| Formula | Symmetry | Case | Functional | Cell volume per atom [Å^3/atom] | observed |
|---|---|---|---|---|---|
| TiSn2PtS8 | P2/m | -1.5% uniaxial strain along [100] | PBE+D3(BJ) | 20.1 | - |
| rock-salt zinc monoxide | Fm3̄m, cubic | - | DFT (PBEsol) | 9.7 | ZnO (P63mc): volume = 11.80 Å³/atom (diffraction) |
| AlN | P-6m2 | - | DFT-LDA | 11.2 | AlN (P63mc): volume = 10.43 Å³/atom (diffraction) |
| GaRhEu | Pnma, orthorhombic | - | PBE+U | 21.1 | - |
| NbTaLi₂O₆ | R3̄, rhombohedral | - | PET-OMat-S (machine-learned potential) | 11.0 | - |
| BiSr | Cmcm, orthorhombic | under an applied pressure of 1.5 GPa | PET-OMAD-S (machine-learned potential) | 34.1 | - |
| CaMnFeP2 | I-4m2 | - | SevenNet-0 (machine-learned potential) | 14.7 | - |
| AlGa₂N₃ | Cc, monoclinic | - | DFT (PBE) | 11.4 | - |
| CuIn₂P | Cmcm, orthorhombic | - | DFT (PBEsol) | 20.2 | - |
| Bi4S3Te3 | R3m | +1% biaxial strain in the (0001) plane | MACE-MPA-0+D3(BJ) (machine-learned potential) | 29.8 | - |
| CuNi₂ | I4/mmm, tetragonal | - | MACE-MPA-0 (machine-learned potential) | 11.3 | - |
| GaScN₂ | Fd3̄m, cubic | - | DFT (PBEsol) | 10.3 | - |